First-principles data

We ran PET-MAD (a learned potential that was trained on r2SCAN), at its own relaxed structure and not DFT's on NbN (space group Fm-3m) and found that its formation energy is -1.10 eV/atom. In the lab, NbN (phase not stated) shows a formation enthalpy of -236.4 kJ/mol (298.15 K).
We ran BEEF-vdW, with its ensemble's spread on A15 Nb3Pb (space group Pm-3n) and found that its formation energy is 0.16 eV/atom. In the lab, it shows a formation enthalpy of -41.6 kJ/mol (high-temperature direct synthesis calorimetry).
When SrB<sub>4</sub>O<sub>7</sub> (space group Pmn2<sub>1</sub>) is calculated with optB86b-vdW, the formation energy is -2.78 eV/atom. Experimentally, it has a formation enthalpy of -3332.6 kJ/mol (orthorhombic, 298 K).
When Ba<sub>2</sub>BiInS<sub>5</sub> (space group Cmc2<sub>1</sub>) is calculated with DFT (r2SCAN), the formation energy is -1.50 eV/atom.
When cubic Laves phase YRh<sub>2</sub> is calculated with revPBE, the formation energy is -0.73 eV/atom. In the lab, it shows a formation enthalpy of -196 kJ/mol, or -0.678 eV per atom (by direct-synthesis calorimetry).
When magnetite (Fe<sub>3</sub>O<sub>4</sub>) (space group Fd-3m) is calculated with r2SCANh, the formation energy is -1.77 eV/atom. In the lab, it shows a formation enthalpy of -1118 kJ/mol (magnetite, 298 K).
We ran r2SCAN+D3 on SnP<sub>2</sub>S<sub>6</sub> (space group R3) and found that its formation energy is -0.37 eV/atom.
We ran DFT-PBE on Gd<sub>5</sub>Si<sub>3</sub> (space group P6<sub>3</sub>/mcm) and found that its formation energy is -0.67 eV/atom.